cadmium hafnate (CdHfO3) (#8) was studied in SevenNet-0 (machine-learned potential), where its volume equals 12.9 A^3/atom. Within PET-OMat-S (machine-learned potential), MnFeNi6 (#123) (-2.4% equibiaxial strain in (110)) is found to have a volume of 10.8 A^3/atom. Within PBE, CdAg4Sb2 (#166) is found to have a volume of 22.3 A^3/atom. TaGe2Sb (#160) was studied in RPBE, where its volume equals 21.8 A^3/atom. Within PBE, Cd2AsBr (#156) (-0.5% equibiaxial strain in (0001)) is found to have a volume of 32.8 A^3/atom. ordered SrZr0.5Ti0.5O3 (#38) was studied in rigid-ion Morse (force field) (remark: doubtful), where its volume equals 13.3 A^3/atom. ordered Mg0.5Zn0.5O (#156) was studied in PBE, where its volume equals 12.3 A^3/atom. Within PBE, ZrW5N6 (#162) (+1% uniaxial deformation along [1-100]) is found to have a volume of 10.5 A^3/atom. GeSi2O6 (C222) (+1.2% biaxial strain in the (100) plane) was studied in r2SCAN, where its volume equals 14.7 A^3/atom. Zr3NbTi4Si8 (#25) (+1.6% equibiaxial strain in (001)) was studied in PBE, where its volume equals 16.3 A^3/atom. manganese selenophosphate (MnPSe3) (#148) was studied in LDA, where its volume equals 21.0 A^3/atom. SiCO4 (#3) was studied in SevenNet-0 (machine-learned potential), where its volume equals 9.9 A^3/atom. Experimentally, InF3 (R-3c) has a volume of 15.19 Å³/atom (diffraction). InF3 (R-3c) was studied in PET-OMat-S (machine-learned potential), where its volume equals 16.2 A^3/atom. Measurements on unstrained RbNbO3 (Amm2) find a volume of 13.63 Å³/atom (300 K, diffraction). Within PBEsol, orthorhombic perovskite rubidium niobate (+1% equibiaxial strain in (001)) is found to have a volume of 13.6 A^3/atom. In the lab, Ge (Fd-3m) shows a volume of 22.64 Å³/atom (298 K, diffraction). germanium (Ge) was studied in PBEsol, where its volume equals 22.8 A^3/atom. Li7BiO6 (#146) was studied in PBEsol, where its volume equals 9.8 A^3/atom.